Q: What does PBEsol give for InGa3Al2P2As4 (P1) (remark: doubtful)?
A: The static dielectric constant is 13.7.

Q: What does r2SCAN give for H2O2SSeY2 (Pm) (lattice fixed to that of In2H2O2SeS)?
A: The static dielectric constant is 9.3.

Task: estimate the PBEsol result for Zn5S3Se2 (C2).
Answer: static dielectric constant 9.6

Task: estimate the r2SCAN result for B2GeMgN4 (I-42m).
Answer: static dielectric constant 11.4

Task: estimate the r2SCAN result for calcium pyrovanadate (P-1) (+1% (001) biaxial strain).
Answer: static dielectric constant 15.0

Task: estimate the PBEsol result for BaCaCdSe3 (Cmcm) (lattice fixed to that of BaCaCdS3).
Answer: static dielectric constant 12.5

Q: What does r2SCAN+D4 give for AcRbSe2 (P63/mmc)?
A: The static dielectric constant is 10.5.

Q: What does r2SCAN+D4 give for BaBrClH (Pm) (-1% (001) biaxial strain)?
A: The static dielectric constant is 7.8.

Task: estimate the r2SCAN result for Mg2CdZn3O6 (P3m1) (-1.6% biaxial strain in the (10-10) plane).
Answer: static dielectric constant 17.2

Task: estimate the r2SCAN result for Ba3CaTe4 (Cmmm) (+2% (001) biaxial strain, out-of-plane dimension fixed).
Answer: static dielectric constant 14.1

Q: What does PBEsol give for BGa5P6 (Pmm2) (remark: doubtful)?
A: The static dielectric constant is 12.6.

Task: estimate the r2SCAN result for AlCl8Cu2Sc (C2).
Answer: static dielectric constant 4.8

Task: estimate the r2SCAN result for BaMg2Sb4Sr3 (Cm).
Answer: static dielectric constant 14.5

Task: estimate the r2SCAN+D3(BJ)-ATM result for BaMgNa2O8V2 (P-3).
Answer: static dielectric constant 10.8

Q: What does r2SCAN give for ilmenite-type zinc metasilicate (R-3) (5 GPa)?
A: The static dielectric constant is 11.6.

Q: What does PBEsol give for LaSe2Tl (R-3m)?
A: The static dielectric constant is 21.2.

Task: estimate the r2SCAN result for 15R-zinc sulfide (+3.6% [11-20] uniaxial strain, lateral dimensions fixed).
Answer: static dielectric constant 8.9
In the lab, unstrained ZnS (cubic, F-43m) shows a static permittivity of 8.37 (single crystal, 298 K).

Q: What does PBEsol give for Mg4O8SiSn (F-43m)?
A: The static dielectric constant is 9.8.

Q: What does PBEsol give for zinc hexafluorostannate (R-3) (+3% (0001) biaxial strain)?
A: The static dielectric constant is 6.2.

Q: What does r2SCAN give for BrPZn2 (I-42d) (-1.5% uniaxial strain parallel to [001])?
A: The static dielectric constant is 12.8.

Q: What does r2SCAN give for BaScLiSSe2 (Cmcm) (-1% biaxial strain in the (100) plane)?
A: The static dielectric constant is 16.4.

Q: What does PBEsol give for CoH6Lu (R-3m)?
A: The static dielectric constant is 44.7.

Q: What does PBEsol give for InO2Rb (R3m)?
A: The static dielectric constant is 10.8.

Task: estimate the PBEsol result for AlBInP3 (Cm) (remark: doubtful).
Answer: static dielectric constant 12.9

Task: estimate the PBEsol result for CsH3Mg (R-3m).
Answer: static dielectric constant 8.4

Task: estimate the PBEsol result for AsB5Bi2P2 (C2) (10 GPa).
Answer: static dielectric constant 13.2

Task: estimate the PBEsol result for scheelite-type YVO4 (I41/a) (-2% biaxial strain in the (100) plane).
Answer: static dielectric constant 16.5
When unstrained YVO4 (I41/amd) is measured, the static permittivity is 9.9 (polycrystal, microwave dielectric measurement).

Q: What does PBEsol give for BaCaSe4Ti (P4/nbm)?
A: The static dielectric constant is 8.0.

Task: estimate the r2SCAN result for AlGa3Mg2O8 (R-3m) (+4.5% shear deformation between [11-20] and [1-100]).
Answer: static dielectric constant 9.2

Q: What does PBEsol give for Ca3O4Sr (Pm-3m)?
A: The static dielectric constant is 20.7.

Q: What does PBEsol give for MgZn5SSe5 (Pm)?
A: The static dielectric constant is 9.6.

Task: estimate the PBEsol result for Al8As7Sb (P-4m2) (remark: doubtful).
Answer: static dielectric constant 11.9